DFT results

| Formula | Space group | System | expt. | Method | Remark | Calculated band gap [eV] |
|---|---|---|---|---|---|---|
| K2NiF4-type Sr2CrO4 | - | - | Sr2CrO4 (I4/mmm): band gap = 0.3 eV (film, in-plane optical conductivity) | HSE06 | - | 0.0 |
| Eu4Zn7CuGa8 | I-42m | - | - | HSE06 | not the ground state | 0.0 |
| MnNi3Se4 | P-43m | - | - | HSE06 | - | 0.0 |
| CsRbCd2P2 | P-3m1 | (11-20) surface, 11.0 Å film | - | LDA | - | 0.6 |
| Li2TlMnBr6 | P-1 | (100) surface, 15.6 Å film | - | HSEsol | doubtful: the cells may differ in a second way, such as a distortion that only some of them made, so their differences needn't come from the stated change | 1.0 |
| Rb2PtTe2 | Immm | (100) surface, 4.0 Å film | - | BEEF-vdW | - | 0.0 |
| Ti2NbB4 | Immm | (100) surface, 7.6 Å film | - | LDA | - | 0.0 |
| (110) ordered LaAs0.5Sb0.5 surface | P4/mmm, No. 123 | 9.4 Å slab | - | HSE06 | - | 0.0 |
| (100) CuNiO2 surface | C2/m, No. 12 | 12.1 Å slab | CuNiO2 (phase not stated): band gap = 2.4 eV (sol-gel film, grain size 115 nm) | HSE06 | doubtful | 2.7 |
| barium titanate (BaTiO3) | C2/c, No. 15 | (001) face, 5.9 Å slab | BaTiO3 (P4mm): band gap = 3.2 eV (undoped) | HSE06 | - | 5.0 |
| vanadium dioxide (VO2) | P-1, No. 2 | (010) face, 10.0 Å slab | bulk VO2 (P-1): band gap = 0.6 eV (infrared micro-reflectance and micro-ellipsometry) | HSE06 | doubtful | 1.7 |
| Ag5ZnAs | P4/mmm | - | - | r²SCAN+SOC | - | 0.0 |
| TaCo2Al | Fm-3m | (110) surface, 6.2 Å film | - | HSE06 | - | 0.0 |
| Sr2Pt4GeSb3 | P-4m2 | - | - | r²SCAN | - | 0.0 |
| FePd6Cu2 | Fmmm | - | - | OFR2 | - | 0.0 |
| Hf6CN2 | P-31m | (11-20) surface, 11.1 Å film | - | LDA | - | 0.0 |
| titanium monotelluride (TiTe) | P4/nmm, No. 129 | - | - | HISS | - | 0.0 |
| TiPt5 | - | (100) film, thickness of about 10 Å, with substitution of the outermost Pt by Ir | - | v2-sregTM | - | 0.0 |
| (010) IrNi5 surface | Amm2, No. 38 | 3.8 Å slab | - | HSE06 | - | 0.0 |
| Ca2Sn2TeSeO12 | C2, No. 5 | - | - | GW (G0W0@HSE06) | - | 5.4 |
| silver permanganate (AgMnO4) | P21/c, No. 14 | (010) face, 8.3 Å slab | - | HSE12s | - | 1.7 |
| ScNi2P2 | I4/mmm, No. 139 | - | - | HSE06 | - | 0.0 |
| (110) ordered IrIn0.5Ga0.5 surface | P4/mmm, No. 123 | 8.4 Å slab | - | HSE06 | - | 0.0 |
| (11-20) ZnGa4As4S surface | R3m, No. 160 | 7.9 Å slab | - | HISS+SOC | - | 2.0 |